Computed values

compound & space group & system & experiment & functional & remark & volume [Å³ per atom] \\
\hline
Rb$_2$BaZn$_2$S$_4$ & P$\bar{1}$ & - & - & r²SCAN & - & 29 \\
1T-TaTe$_2$ & P$\bar{3}$m1 & - & TaTe2 (C2/m): volume = 26.32 Å³/atom (diffraction) & SCAN+rVV10 & - & 27 \\
Sc$_3$S & R$\bar{3}$c & - & - & r²SCAN & - & 23 \\
MnCo$_2$InN & P4/mmm & under uniaxial strain of -0.8% in the [001] direction & - & PBEsol & - & 11 \\
SbH$_4$Br & P4/nmm & - & - & LDA & - & 14 \\
SrFeCr$_2$O$_8$ & P$\bar{3}$m1 & - & - & PBEsol & - & 14 \\
BeCdHgSe$_3$ & P3m1 & - & - & PBEsol & - & 25 \\
PbTaO$_3$ & Pm$\bar{3}$m & - & - & SevenNet-0 (machine-learned potential) & - & 14 \\
FeS & P$\bar{6}$m2 & P = 6 GPa & FeS (P-62c) at ambient pressure: volume = 15.11 Å³/atom (diffraction) & LDA & not the ground state & 12 \\
zinc-blende HgSe & - & - & volume = 27.98 Å³/atom (diffraction) & mBEEF & - & 30 \\
In2GeO & I-42d & - & - & SevenNet-l3i5 (machine-learned potential) & - & 24 \\
ordered GaSe$_{0.75}$S$_{0.25}$ & P1 & Cm chemical order, 39% hetero-pairs & - & r2SCAN+D3(BJ) & - & 24 \\
SnSi4C & P3m1 & - & - & rev-vdW-DF2 & - & 18 \\
CoNiCu$_4$Al$_4$ & Cm & under uniaxial strain of -0.5% in the [001] direction & - & r²SCAN & - & 13 \\
La$_2$Pd$_4$Al$_3$Si & P$\bar{4}$m2 & - & - & r²SCAN & - & 19 \\
Ti2Co3Al & P4/mmm & - & - & r²SCAN & - & 13 \\
NiAl$_2$Cu$_5$ & Pmmm & - & - & PBEsol & - & 12 \\
Sc$_4$C$_3$ & I$\bar{4}$3d & under biaxial strain of +0.5% in the (001) plane & - & PBEsol & - & 13 \\
LiIrSi$_2$O$_6$ & R3 & - & - & vdW-DF3-opt1 & - & 9 \\
Pb$_3$SSe$_2$ & P$\bar{3}$m1 & under biaxial strain of -1.5% in the (0001) plane & - & PBEsol & - & 27 \\
Ag$_3$Cd & Pm$\bar{3}$m & - & - & PET-OMAD-S (machine-learned potential) & - & 17 \\
B$_3$Al$_5$Sb$_7$As & R3m & - & - & r²SCAN & - & 24 \\
VMn$_2$Ge & P4/mmm & under biaxial strain of -1.2% in the (100) plane & - & MACE-MPA-0 (machine-learned potential) & - & 12 \\
Heusler TiNi$_2$Al & - & - & - & GAM & - & 13 \\
Rb3ReH6 & Fm-3m & - & - & AM05 & - & 18 \\
Bi$_2$WO$_6$ & Aea2 & - & Bi2WO6 (Pca21): volume = 13.53 Å³/atom (296 K, diffraction) & r²SCAN & - & 14 \\
W$_4$MoGe$_3$ & I4/mcm & - & - & r2SCAN+SOC & - & 15 \\
Ca$_2$TeF$_2$ & P$\bar{3}$m1 & - & - & MACE-MPA-0 (machine-learned potential) & - & 21 \\
PdH2 & Fm-3m & - & - & PET-OMAD-S (machine-learned potential) & - & 7 \\
rock-salt ZnS & Fm$\bar{3}$m & under biaxial strain of -2.4% in the (001) plane & unstrained ZnS (16-layer polytype, P63mc): volume = 19.78 Å³/atom (diffraction) & r²SCAN & - & 16 \\
Ba$_2$ZrGeO$_6$ & I4/mmm & - & - & HSE06 & - & 13 \\
Ca$_2$PtRhSi$_2$ & P2$_1$/m & - & - & r²SCAN & - & 20 \\